Measurements on GaN (wurtzite, P63mc) find a thermal conductivity of 215 W/(m K) (in the basal plane, low defect density, natural isotopes) and a thermal conductivity of 225 W/(m K) (along c, low defect density, natural isotopes). According to Boltzmann equation in PET-MAD, on a structure that the potential relaxed and DFT didn't, hexagonal GaN (space group P63mc, no. 186) (temperature: 300) has a coherence fraction κ_C/κ_L at 300 K (MLIP, BTE) of 0.09 %, a four-phonon scattering fraction for heat-carrying phonons at 300 K (BTE, MLIP) of 5.8 %, a MFP below which phonons contribute 50% of κ_lat at 300 K (ML potential, BTE) of 250.5 nm, a phonon thermal conductivity along a at 300 K from the BTE with MLIP force constants of 179.60 W/(m·K), a lattice contribution to the thermal conductivity along b at 300 K (Boltzmann transport, ML interatomic potential) of 179.60 W/(m·K) and a c-axis κ_lat at 300 K from Boltzmann transport with a machine-learned force field of 146.50 W/(m·K).
According to Boltzmann equation in PET-MAD, on a structure that the potential relaxed and DFT didn't, orthorhombic ZnSnN2 (space group Pmc21, no. 26) (temperature: 300) has a coherence fraction κ_C/κ_L at 300 K (MLIP, BTE) of 0.15 %, a four-phonon scattering fraction for heat-carrying phonons at 300 K (BTE, MLIP) of 5.4 %, a MFP below which phonons contribute 50% of κ_lat at 300 K (ML potential, BTE) of 263.3 nm, a phonon thermal conductivity along a at 300 K from the BTE with MLIP force constants of 60.23 W/(m·K), a lattice contribution to the thermal conductivity along b at 300 K (Boltzmann transport, ML interatomic potential) of 47.89 W/(m·K) and a c-axis κ_lat at 300 K from Boltzmann transport with a machine-learned force field of 55.43 W/(m·K).
At the Boltzmann equation in PET-MAD, on a structure that the potential relaxed and DFT didn't level, ZrTiRu4Sn2 (space group P4/mmm) (temperature: 300) shows a coherence fraction κ_C/κ_L at 300 K (MLIP, BTE) of 1.00 %, a four-phonon scattering fraction for heat-carrying phonons at 300 K (BTE, MLIP) of 5.0 %, a MFP below which phonons contribute 50% of κ_lat at 300 K (ML potential, BTE) of 42.3 nm, a phonon thermal conductivity along a at 300 K from the BTE with MLIP force constants of 21.02 W/(m·K), a lattice contribution to the thermal conductivity along b at 300 K (Boltzmann transport, ML interatomic potential) of 21.02 W/(m·K) and a c-axis κ_lat at 300 K from Boltzmann transport with a machine-learned force field of 19.99 W/(m·K).
At the Boltzmann equation in PET-MAD, on a structure that the potential relaxed and DFT didn't level, tetragonal Ag2CdSnS4 (space group I-4, no. 82) (temperature: 300) shows a coherence fraction κ_C/κ_L at 300 K (MLIP, BTE) of 22.15 %, a four-phonon scattering fraction for heat-carrying phonons at 300 K (BTE, MLIP) of 39.6 %, a MFP below which phonons contribute 50% of κ_lat at 300 K (ML potential, BTE) of 9.0 nm, a phonon thermal conductivity along a at 300 K from the BTE with MLIP force constants of 0.52 W/(m·K), a lattice contribution to the thermal conductivity along b at 300 K (Boltzmann transport, ML interatomic potential) of 0.52 W/(m·K) and a c-axis κ_lat at 300 K from Boltzmann transport with a machine-learned force field of 0.55 W/(m·K).
At the Boltzmann equation in PET-MAD, on a structure that the potential relaxed and DFT didn't level, tetragonal Ag2BeSnTe4 (space group I-42m, no. 121) (temperature: 300) shows a coherence fraction κ_C/κ_L at 300 K (MLIP, BTE) of 2.05 %, a four-phonon scattering fraction for heat-carrying phonons at 300 K (BTE, MLIP) of 19.6 %, a MFP below which phonons contribute 50% of κ_lat at 300 K (ML potential, BTE) of 86.2 nm, a phonon thermal conductivity along a at 300 K from the BTE with MLIP force constants of 3.19 W/(m·K), a lattice contribution to the thermal conductivity along b at 300 K (Boltzmann transport, ML interatomic potential) of 3.19 W/(m·K) and a c-axis κ_lat at 300 K from Boltzmann transport with a machine-learned force field of 2.73 W/(m·K).
At the Boltzmann equation in PET-MAD, on a structure that the potential relaxed and DFT didn't level, trigonal BeAlAsTe (space group P3m1, no. 156) (temperature: 300, grain: 20) shows a coherence fraction κ_C/κ_L at 300 K (MLIP, BTE) of 0.02 %, a four-phonon scattering fraction for heat-carrying phonons at 300 K (BTE, MLIP) of 10.5 %, a MFP below which phonons contribute 50% of κ_lat at 300 K (ML potential, BTE) of 172.6 nm, a phonon thermal conductivity along a at 300 K from the BTE with MLIP force constants of 53.44 W/(m·K), a lattice contribution to the thermal conductivity along b at 300 K (Boltzmann transport, ML interatomic potential) of 53.44 W/(m·K) and a c-axis κ_lat at 300 K from Boltzmann transport with a machine-learned force field of 36.14 W/(m·K).
According to Boltzmann equation in PET-MAD, on a structure that the potential relaxed and DFT didn't, MgB2C2 (space group Pbcn) (temperature: 300) has a coherence fraction κ_C/κ_L at 300 K (MLIP, BTE) of 2.54 %, a four-phonon scattering fraction for heat-carrying phonons at 300 K (BTE, MLIP) of 4.2 %, a MFP below which phonons contribute 50% of κ_lat at 300 K (ML potential, BTE) of 16.2 nm, a phonon thermal conductivity along a at 300 K from the BTE with MLIP force constants of 10.86 W/(m·K), a lattice contribution to the thermal conductivity along b at 300 K (Boltzmann transport, ML interatomic potential) of 40.27 W/(m·K) and a c-axis κ_lat at 300 K from Boltzmann transport with a machine-learned force field of 41.77 W/(m·K).
According to Boltzmann equation in PET-MAD, on a structure that the potential relaxed and DFT didn't, tetragonal VAsO5 (space group P4/n, no. 85) (temperature: 300) has a coherence fraction κ_C/κ_L at 300 K (MLIP, BTE) of 4.04 %, a four-phonon scattering fraction for heat-carrying phonons at 300 K (BTE, MLIP) of 11.4 %, a MFP below which phonons contribute 50% of κ_lat at 300 K (ML potential, BTE) of 17.6 nm, a phonon thermal conductivity along a at 300 K from the BTE with MLIP force constants of 10.02 W/(m·K), a lattice contribution to the thermal conductivity along b at 300 K (Boltzmann transport, ML interatomic potential) of 10.02 W/(m·K) and a c-axis κ_lat at 300 K from Boltzmann transport with a machine-learned force field of 1.77 W/(m·K).
Experimentally, LiGaO2 (Pna21) has a thermal conductivity of 17 W/(m K) (single crystal, 295 K, 3-omega). According to Boltzmann equation in PET-MAD, on a structure that the potential relaxed and DFT didn't, rhombohedral LiGaO2 (space group R-3m, no. 166) (temperature: 300) has a coherence fraction κ_C/κ_L at 300 K (MLIP, BTE) of 4.00 %, a four-phonon scattering fraction for heat-carrying phonons at 300 K (BTE, MLIP) of 10.0 %, a MFP below which phonons contribute 50% of κ_lat at 300 K (ML potential, BTE) of 15.3 nm, a phonon thermal conductivity along a at 300 K from the BTE with MLIP force constants of 11.97 W/(m·K), a lattice contribution to the thermal conductivity along b at 300 K (Boltzmann transport, ML interatomic potential) of 11.97 W/(m·K) and a c-axis κ_lat at 300 K from Boltzmann transport with a machine-learned force field of 5.68 W/(m·K).
At the Boltzmann equation in PET-MAD, on a structure that the potential relaxed and DFT didn't level, monoclinic GeIrS (space group P21/c, no. 14) (temperature: 300, grain: 20) shows a coherence fraction κ_C/κ_L at 300 K (MLIP, BTE) of 0.46 %, a four-phonon scattering fraction for heat-carrying phonons at 300 K (BTE, MLIP) of 2.0 %, a MFP below which phonons contribute 50% of κ_lat at 300 K (ML potential, BTE) of 93.3 nm, a phonon thermal conductivity along a at 300 K from the BTE with MLIP force constants of 19.35 W/(m·K), a lattice contribution to the thermal conductivity along b at 300 K (Boltzmann transport, ML interatomic potential) of 21.37 W/(m·K) and a c-axis κ_lat at 300 K from Boltzmann transport with a machine-learned force field of 19.39 W/(m·K).
At the Boltzmann equation in PET-MAD, on a structure that the potential relaxed and DFT didn't level, NbVO5 (space group P4/n) (temperature: 300) shows a coherence fraction κ_C/κ_L at 300 K (MLIP, BTE) of 8.62 %, a four-phonon scattering fraction for heat-carrying phonons at 300 K (BTE, MLIP) of 12.7 %, a MFP below which phonons contribute 50% of κ_lat at 300 K (ML potential, BTE) of 18.4 nm, a phonon thermal conductivity along a at 300 K from the BTE with MLIP force constants of 5.39 W/(m·K), a lattice contribution to the thermal conductivity along b at 300 K (Boltzmann transport, ML interatomic potential) of 5.39 W/(m·K) and a c-axis κ_lat at 300 K from Boltzmann transport with a machine-learned force field of 3.03 W/(m·K).
According to Boltzmann equation in PET-MAD, on a structure that the potential relaxed and DFT didn't, tetragonal KMgAs (space group P4/nmm, no. 129) (temperature: 300) has a coherence fraction κ_C/κ_L at 300 K (MLIP, BTE) of 1.95 %, a four-phonon scattering fraction for heat-carrying phonons at 300 K (BTE, MLIP) of 12.6 %, a MFP below which phonons contribute 50% of κ_lat at 300 K (ML potential, BTE) of 22.3 nm, a phonon thermal conductivity along a at 300 K from the BTE with MLIP force constants of 5.44 W/(m·K), a lattice contribution to the thermal conductivity along b at 300 K (Boltzmann transport, ML interatomic potential) of 5.44 W/(m·K) and a c-axis κ_lat at 300 K from Boltzmann transport with a machine-learned force field of 1.73 W/(m·K).
At the Boltzmann equation in PET-MAD, on a structure that the potential relaxed and DFT didn't level, rhombohedral Ba3Sc2Te6 (space group R-3c, no. 167) (temperature: 300) shows a coherence fraction κ_C/κ_L at 300 K (MLIP, BTE) of 16.11 %, a four-phonon scattering fraction for heat-carrying phonons at 300 K (BTE, MLIP) of 8.1 %, a MFP below which phonons contribute 50% of κ_lat at 300 K (ML potential, BTE) of 13.6 nm, a phonon thermal conductivity along a at 300 K from the BTE with MLIP force constants of 0.78 W/(m·K), a lattice contribution to the thermal conductivity along b at 300 K (Boltzmann transport, ML interatomic potential) of 0.78 W/(m·K) and a c-axis κ_lat at 300 K from Boltzmann transport with a machine-learned force field of 1.26 W/(m·K).
At the Boltzmann equation in PET-MAD, on a structure that the potential relaxed and DFT didn't level, orthorhombic ZnBe2O3 (space group Cmc21, no. 36) (temperature: 300) shows a coherence fraction κ_C/κ_L at 300 K (MLIP, BTE) of 1.35 %, a four-phonon scattering fraction for heat-carrying phonons at 300 K (BTE, MLIP) of 3.6 %, a MFP below which phonons contribute 50% of κ_lat at 300 K (ML potential, BTE) of 158.5 nm, a phonon thermal conductivity along a at 300 K from the BTE with MLIP force constants of 25.03 W/(m·K), a lattice contribution to the thermal conductivity along b at 300 K (Boltzmann transport, ML interatomic potential) of 30.30 W/(m·K) and a c-axis κ_lat at 300 K from Boltzmann transport with a machine-learned force field of 29.76 W/(m·K).
According to Boltzmann equation in PET-MAD, on a structure that the potential relaxed and DFT didn't, orthorhombic CsBeP (space group Pnma, no. 62) (temperature: 300) has a coherence fraction κ_C/κ_L at 300 K (MLIP, BTE) of 2.00 %, a four-phonon scattering fraction for heat-carrying phonons at 300 K (BTE, MLIP) of 16.0 %, a MFP below which phonons contribute 50% of κ_lat at 300 K (ML potential, BTE) of 9.4 nm, a phonon thermal conductivity along a at 300 K from the BTE with MLIP force constants of 0.65 W/(m·K), a lattice contribution to the thermal conductivity along b at 300 K (Boltzmann transport, ML interatomic potential) of 10.02 W/(m·K) and a c-axis κ_lat at 300 K from Boltzmann transport with a machine-learned force field of 0.68 W/(m·K).
According to Boltzmann equation in PET-MAD, on a structure that the potential relaxed and DFT didn't, RhIr3S6 (space group P-1) (temperature: 300) has a coherence fraction κ_C/κ_L at 300 K (MLIP, BTE) of 0.53 %, a four-phonon scattering fraction for heat-carrying phonons at 300 K (BTE, MLIP) of 2.2 %, a MFP below which phonons contribute 50% of κ_lat at 300 K (ML potential, BTE) of 130.7 nm, a phonon thermal conductivity along a at 300 K from the BTE with MLIP force constants of 19.79 W/(m·K), a lattice contribution to the thermal conductivity along b at 300 K (Boltzmann transport, ML interatomic potential) of 27.95 W/(m·K) and a c-axis κ_lat at 300 K from Boltzmann transport with a machine-learned force field of 22.91 W/(m·K).
At the Boltzmann equation in PET-MAD, on a structure that the potential relaxed and DFT didn't level, tetragonal HgZnSnTe4 (space group P-421m, no. 113) (temperature: 300) shows a coherence fraction κ_C/κ_L at 300 K (MLIP, BTE) of 4.77 %, a four-phonon scattering fraction for heat-carrying phonons at 300 K (BTE, MLIP) of 14.7 %, a MFP below which phonons contribute 50% of κ_lat at 300 K (ML potential, BTE) of 63.3 nm, a phonon thermal conductivity along a at 300 K from the BTE with MLIP force constants of 1.21 W/(m·K), a lattice contribution to the thermal conductivity along b at 300 K (Boltzmann transport, ML interatomic potential) of 1.21 W/(m·K) and a c-axis κ_lat at 300 K from Boltzmann transport with a machine-learned force field of 1.21 W/(m·K).
According to Boltzmann equation in PET-MAD, on a structure that the potential relaxed and DFT didn't, orthorhombic Na2CdZnP2 (space group Pmma, no. 51) (temperature: 300) has a coherence fraction κ_C/κ_L at 300 K (MLIP, BTE) of 23.32 %, a four-phonon scattering fraction for heat-carrying phonons at 300 K (BTE, MLIP) of 24.1 %, a MFP below which phonons contribute 50% of κ_lat at 300 K (ML potential, BTE) of 3.2 nm, a phonon thermal conductivity along a at 300 K from the BTE with MLIP force constants of 0.54 W/(m·K), a lattice contribution to the thermal conductivity along b at 300 K (Boltzmann transport, ML interatomic potential) of 1.33 W/(m·K) and a c-axis κ_lat at 300 K from Boltzmann transport with a machine-learned force field of 1.15 W/(m·K).
According to Boltzmann equation in PET-MAD, on a structure that the potential relaxed and DFT didn't, tetragonal Lu5Y5Ni4Pt4Au2Sn2Sb8 (space group I-4, no. 82) (temperature: 300) has a coherence fraction κ_C/κ_L at 300 K (MLIP, BTE) of 16.00 %, a four-phonon scattering fraction for heat-carrying phonons at 300 K (BTE, MLIP) of 3.0 %, a MFP below which phonons contribute 50% of κ_lat at 300 K (ML potential, BTE) of 74.4 nm, a phonon thermal conductivity along a at 300 K from the BTE with MLIP force constants of 1.82 W/(m·K), a lattice contribution to the thermal conductivity along b at 300 K (Boltzmann transport, ML interatomic potential) of 1.82 W/(m·K) and a c-axis κ_lat at 300 K from Boltzmann transport with a machine-learned force field of 2.05 W/(m·K).
At the Boltzmann equation in PET-MAD, on a structure that the potential relaxed and DFT didn't level, ZnWS4 (space group I-4) (temperature: 300) shows a coherence fraction κ_C/κ_L at 300 K (MLIP, BTE) of 3.84 %, a four-phonon scattering fraction for heat-carrying phonons at 300 K (BTE, MLIP) of 29.3 %, a MFP below which phonons contribute 50% of κ_lat at 300 K (ML potential, BTE) of 21.3 nm, a phonon thermal conductivity along a at 300 K from the BTE with MLIP force constants of 1.60 W/(m·K), a lattice contribution to the thermal conductivity along b at 300 K (Boltzmann transport, ML interatomic potential) of 1.60 W/(m·K) and a c-axis κ_lat at 300 K from Boltzmann transport with a machine-learned force field of 2.21 W/(m·K).
At the Boltzmann equation in PET-MAD, on a structure that the potential relaxed and DFT didn't level, tetragonal MgAl2GeAs4 (space group I-42m, no. 121) (temperature: 300) shows a coherence fraction κ_C/κ_L at 300 K (MLIP, BTE) of 0.29 %, a four-phonon scattering fraction for heat-carrying phonons at 300 K (BTE, MLIP) of 9.7 %, a MFP below which phonons contribute 50% of κ_lat at 300 K (ML potential, BTE) of 352.2 nm, a phonon thermal conductivity along a at 300 K from the BTE with MLIP force constants of 28.97 W/(m·K), a lattice contribution to the thermal conductivity along b at 300 K (Boltzmann transport, ML interatomic potential) of 28.97 W/(m·K) and a c-axis κ_lat at 300 K from Boltzmann transport with a machine-learned force field of 27.62 W/(m·K).
At the Boltzmann equation in PET-MAD, on a structure that the potential relaxed and DFT didn't level, Ruddlesden-Popper Ba2SnO4 (temperature: 300) shows a coherence fraction κ_C/κ_L at 300 K (MLIP, BTE) of 3.00 %, a four-phonon scattering fraction for heat-carrying phonons at 300 K (BTE, MLIP) of 8.0 %, a MFP below which phonons contribute 50% of κ_lat at 300 K (ML potential, BTE) of 29.9 nm, a phonon thermal conductivity along a at 300 K from the BTE with MLIP force constants of 6.96 W/(m·K), a lattice contribution to the thermal conductivity along b at 300 K (Boltzmann transport, ML interatomic potential) of 6.96 W/(m·K) and a c-axis κ_lat at 300 K from Boltzmann transport with a machine-learned force field of 5.47 W/(m·K).
At the Boltzmann equation in PET-MAD, on a structure that the potential relaxed and DFT didn't level, rhombohedral MgNiGe2O6 (space group R3, no. 146) (temperature: 300) shows a coherence fraction κ_C/κ_L at 300 K (MLIP, BTE) of 5.27 %, a four-phonon scattering fraction for heat-carrying phonons at 300 K (BTE, MLIP) of 7.8 %, a MFP below which phonons contribute 50% of κ_lat at 300 K (ML potential, BTE) of 25.3 nm, a phonon thermal conductivity along a at 300 K from the BTE with MLIP force constants of 8.81 W/(m·K), a lattice contribution to the thermal conductivity along b at 300 K (Boltzmann transport, ML interatomic potential) of 8.81 W/(m·K) and a c-axis κ_lat at 300 K from Boltzmann transport with a machine-learned force field of 7.34 W/(m·K).
At the Boltzmann equation in PET-MAD, on a structure that the potential relaxed and DFT didn't level, hexagonal KSnN (space group P63mc, no. 186) (temperature: 300) shows a coherence fraction κ_C/κ_L at 300 K (MLIP, BTE) of 0.00 %, a four-phonon scattering fraction for heat-carrying phonons at 300 K (BTE, MLIP) of 18.0 %, a MFP below which phonons contribute 50% of κ_lat at 300 K (ML potential, BTE) of 30.6 nm, a phonon thermal conductivity along a at 300 K from the BTE with MLIP force constants of 18.55 W/(m·K), a lattice contribution to the thermal conductivity along b at 300 K (Boltzmann transport, ML interatomic potential) of 18.55 W/(m·K) and a c-axis κ_lat at 300 K from Boltzmann transport with a machine-learned force field of 2.95 W/(m·K).
At the Boltzmann equation in PET-MAD, on a structure that the potential relaxed and DFT didn't level, Ag2CuTaS4 (space group P-42m) (temperature: 300) shows a coherence fraction κ_C/κ_L at 300 K (MLIP, BTE) of 8.41 %, a four-phonon scattering fraction for heat-carrying phonons at 300 K (BTE, MLIP) of 33.2 %, a MFP below which phonons contribute 50% of κ_lat at 300 K (ML potential, BTE) of 34.9 nm, a phonon thermal conductivity along a at 300 K from the BTE with MLIP force constants of 1.33 W/(m·K), a lattice contribution to the thermal conductivity along b at 300 K (Boltzmann transport, ML interatomic potential) of 1.33 W/(m·K) and a c-axis κ_lat at 300 K from Boltzmann transport with a machine-learned force field of 1.59 W/(m·K).
At the Boltzmann equation in PET-MAD, on a structure that the potential relaxed and DFT didn't level, Mg2SeS (space group R-3m) (temperature: 300) shows a coherence fraction κ_C/κ_L at 300 K (MLIP, BTE) of 4.33 %, a four-phonon scattering fraction for heat-carrying phonons at 300 K (BTE, MLIP) of 11.3 %, a MFP below which phonons contribute 50% of κ_lat at 300 K (ML potential, BTE) of 14.2 nm, a phonon thermal conductivity along a at 300 K from the BTE with MLIP force constants of 5.14 W/(m·K), a lattice contribution to the thermal conductivity along b at 300 K (Boltzmann transport, ML interatomic potential) of 5.14 W/(m·K) and a c-axis κ_lat at 300 K from Boltzmann transport with a machine-learned force field of 5.19 W/(m·K).
At the Boltzmann equation in PET-OMat, on a structure that the potential relaxed and DFT didn't level, tetragonal BaNd2PtO5 (space group P4/mbm, no. 127) (temperature: 300) shows a coherence fraction κ_C/κ_L at 300 K (MLIP, BTE) of 19.20 %, a four-phonon scattering fraction for heat-carrying phonons at 300 K (BTE, MLIP) of 12.1 %, a MFP below which phonons contribute 50% of κ_lat at 300 K (ML potential, BTE) of 5.5 nm, a phonon thermal conductivity along a at 300 K from the BTE with MLIP force constants of 2.09 W/(m·K), a lattice contribution to the thermal conductivity along b at 300 K (Boltzmann transport, ML interatomic potential) of 2.09 W/(m·K) and a c-axis κ_lat at 300 K from Boltzmann transport with a machine-learned force field of 2.64 W/(m·K).
According to Boltzmann equation in PET-MAD, on a structure that the potential relaxed and DFT didn't, monoclinic BaPb2Sc2S6 (space group C2/c, no. 15) (temperature: 300) has a coherence fraction κ_C/κ_L at 300 K (MLIP, BTE) of 53.01 %, a four-phonon scattering fraction for heat-carrying phonons at 300 K (BTE, MLIP) of 18.9 %, a MFP below which phonons contribute 50% of κ_lat at 300 K (ML potential, BTE) of 1.4 nm, a phonon thermal conductivity along a at 300 K from the BTE with MLIP force constants of 0.80 W/(m·K), a lattice contribution to the thermal conductivity along b at 300 K (Boltzmann transport, ML interatomic potential) of 0.41 W/(m·K) and a c-axis κ_lat at 300 K from Boltzmann transport with a machine-learned force field of 0.57 W/(m·K).
At the Boltzmann equation in PET-MAD, on a structure that the potential relaxed and DFT didn't level, tetragonal ZnBe4S5 (space group I-4, no. 82) (temperature: 300) shows a coherence fraction κ_C/κ_L at 300 K (MLIP, BTE) of 0.61 %, a four-phonon scattering fraction for heat-carrying phonons at 300 K (BTE, MLIP) of 4.1 %, a MFP below which phonons contribute 50% of κ_lat at 300 K (ML potential, BTE) of 248.2 nm, a phonon thermal conductivity along a at 300 K from the BTE with MLIP force constants of 30.72 W/(m·K), a lattice contribution to the thermal conductivity along b at 300 K (Boltzmann transport, ML interatomic potential) of 30.72 W/(m·K) and a c-axis κ_lat at 300 K from Boltzmann transport with a machine-learned force field of 28.29 W/(m·K).
At the Boltzmann equation in PET-OMat, on a structure that the potential relaxed and DFT didn't level, AlBO3 (space group R-3c) (temperature: 300) shows a coherence fraction κ_C/κ_L at 300 K (MLIP, BTE) of 1.35 %, a four-phonon scattering fraction for heat-carrying phonons at 300 K (BTE, MLIP) of 3.6 %, a MFP below which phonons contribute 50% of κ_lat at 300 K (ML potential, BTE) of 33.3 nm, a phonon thermal conductivity along a at 300 K from the BTE with MLIP force constants of 36.72 W/(m·K), a lattice contribution to the thermal conductivity along b at 300 K (Boltzmann transport, ML interatomic potential) of 36.72 W/(m·K) and a c-axis κ_lat at 300 K from Boltzmann transport with a machine-learned force field of 35.92 W/(m·K).
According to Boltzmann equation in PET-MAD, on a structure that the potential relaxed and DFT didn't, monoclinic LiScF4 (space group P2/c, no. 13) (temperature: 300) has a coherence fraction κ_C/κ_L at 300 K (MLIP, BTE) of 24.00 %, a four-phonon scattering fraction for heat-carrying phonons at 300 K (BTE, MLIP) of 10.0 %, a MFP below which phonons contribute 50% of κ_lat at 300 K (ML potential, BTE) of 3.0 nm, a phonon thermal conductivity along a at 300 K from the BTE with MLIP force constants of 2.44 W/(m·K), a lattice contribution to the thermal conductivity along b at 300 K (Boltzmann transport, ML interatomic potential) of 2.39 W/(m·K) and a c-axis κ_lat at 300 K from Boltzmann transport with a machine-learned force field of 2.76 W/(m·K).
At the Boltzmann equation in PET-MAD, on a structure that the potential relaxed and DFT didn't level, monoclinic Zn3P2O8 (space group P21/c, no. 14) (temperature: 300) shows a coherence fraction κ_C/κ_L at 300 K (MLIP, BTE) of 21.11 %, a four-phonon scattering fraction for heat-carrying phonons at 300 K (BTE, MLIP) of 9.1 %, a MFP below which phonons contribute 50% of κ_lat at 300 K (ML potential, BTE) of 12.1 nm, a phonon thermal conductivity along a at 300 K from the BTE with MLIP force constants of 2.35 W/(m·K), a lattice contribution to the thermal conductivity along b at 300 K (Boltzmann transport, ML interatomic potential) of 2.19 W/(m·K) and a c-axis κ_lat at 300 K from Boltzmann transport with a machine-learned force field of 2.07 W/(m·K).